Calculated properties

Hg8Cd7NiO16 (C2/m); HSE06; volume per atom: 16.1 A^3/atom
MoIr2 (Pnma); r2SCAN; volume per atom: 14.5 A^3/atom
ScCrGe2 (Pbam); r2SCAN; volume per atom: 16.7 A^3/atom
pyroxene-type iron metagermanate; HSE06; volume per atom: 11.5 A^3/atom; vs experiment: volume = 11.36 Å³/atom (diffraction)